First-principles data

BeCoLaSi2 (space group I4mm) by r2SCAN meta-GGA => volume 16.0 Å³/atom
SnGa3Mg5 (space group Amm2) by r2SCAN meta-GGA => volume 20.9 Å³/atom
antiperovskite PbLa3C by r2SCAN meta-GGA => volume 28.9 Å³/atom
InCuSi2As4 (space group P-42m) by HSE06 hybrid DFT => volume 22.4 Å³/atom
TlKGe (space group P6_3/mmc) by r2SCAN+rVV10 => volume 32.4 Å³/atom
Sr(N3)2 (space group I4/mmm) by r2SCAN meta-GGA => volume 15.8 Å³/atom
Hg3Tm (space group P6_3/mmc) by r2SCAN meta-GGA => volume 22.7 Å³/atom
Al2Na (space group Imma) by r2SCAN meta-GGA => volume 22.2 Å³/atom
VCo2CsS6 (space group Cm) by r2SCAN meta-GGA => volume 23.5 Å³/atom
cubic Sn2K2O3 by r2SCAN meta-GGA => volume 20.9 Å³/atom; vs experiment: Sn2K2O3 (R-3m): volume = 21.28 Å³/atom (diffraction)
KCl2F (space group P-6m2) by HSE06 hybrid DFT => volume 29.8 Å³/atom
MnCsP (space group P4/nmm) by r2SCAN+rVV10 => volume 26.3 Å³/atom; vs experiment: volume = 26.67 Å³/atom (diffraction)
MgCu2 (space group Fd-3m) by r2SCAN meta-GGA => volume 14.0 Å³/atom; vs experiment: volume = 14.42 Å³/atom (diffraction)
RuVAs (space group Pnma) by r2SCAN meta-GGA => volume 14.6 Å³/atom
CuMg2 (space group Pnma) by DFT-LDA => volume 18.3 Å³/atom; vs experiment: CuMg2 (Fddd): volume = 18.22 Å³/atom (diffraction)
NiAs-type rhodium monotelluride by r2SCAN+rVV10 => volume 19.8 Å³/atom; vs experiment: volume = 19.51 Å³/atom (diffraction)